{"compound": "VAu3", "space_group": "P4/nmm", "method": "MACE-MPA-0 (machine-learned potential)", "remark": "doubtful: it relaxed to a cell whose proportions differ from the given one's by over 8%", "bulk modulus K [GPa]": 135}
{"compound": "Ti5Ru", "space_group": "P4/mmm", "method": "GGA-PBEsol", "bulk modulus K [GPa]": 139}
{"compound": "Ti2CuAl3", "space_group": "Cmmm", "method": "GGA-PBEsol", "bulk modulus K [GPa]": 123}
{"compound": "CsRb3K2Tl2Te4", "space_group": "Pm", "method": "GGA-PBEsol", "bulk modulus K [GPa]": 12}
{"compound": "ZrVSn", "space_group": "I4/mmm", "method": "PET-OMat-S (machine-learned potential)", "bulk modulus K [GPa]": 118}
{"compound": "TiWRu2", "space_group": "Cmcm", "method": "GGA-PBEsol", "bulk modulus K [GPa]": 274}
{"compound": "Co2Cu2Al", "space_group": "I4/mmm", "method": "GGA-PBEsol", "bulk modulus K [GPa]": 187}
{"compound": "lithium niobate-type MgTiO3", "lab value": "MgTiO3 (R-3): bulk modulus 161 GPa (single crystal, high-pressure single-crystal X-ray diffraction)", "method": "SevenNet-l3i5 (machine-learned potential)", "bulk modulus K [GPa]": 154}
{"compound": "LaZnGa2Al4", "space_group": "P4/mmm", "method": "PET-MAD-S 1.6 (machine-learned potential)", "bulk modulus K [GPa]": 80}
{"compound": "CaCu2GaGe", "space_group": "I4mm", "method": "GGA-PBEsol", "bulk modulus K [GPa]": 84}
{"compound": "BaEu3Zn2", "space_group": "P4mm", "method": "r2SCAN meta-GGA", "bulk modulus K [GPa]": 19}
{"compound": "CsRbPtH2", "space_group": "R3m", "method": "DFT-LDA", "bulk modulus K [GPa]": 17}